Benchmark for thortveitite-type Zn2V2O7

Volume
- calculated, SevenNet-0 (machine-learned potential): 12.65 Å³/atom
- calculated, MACE-MPA-0+D3(BJ) (machine-learned potential): 12.47 Å³/atom
- calculated, HSE06: 12.6 Å³/atom
- calculated, r2SCAN: 12.11 Å³/atom
- calculated, PET-MAD-S 1.6 (machine-learned potential): 12.08 Å³/atom
- calculated, PET-OMat-S (machine-learned potential): 13.06 Å³/atom
- calculated, LDA: 11.62 Å³/atom
- calculated, PBEsol: 12.02 Å³/atom
- calculated, r2SCANh: 12.07 Å³/atom
- calculated, PBE: 13.05 Å³/atom
- calculated, r2SCAN+rVV10: 11.94 Å³/atom
- calculated, PET-OMAD-S (machine-learned potential): 11.97 Å³/atom
- calculated, the RPA on the volume (on r2SCAN's orbitals): 12.3 Å³/atom
- calculated, r2SCAN+U: 12.09 Å³/atom
- experiment: 12.71 Å³/atom (diffraction)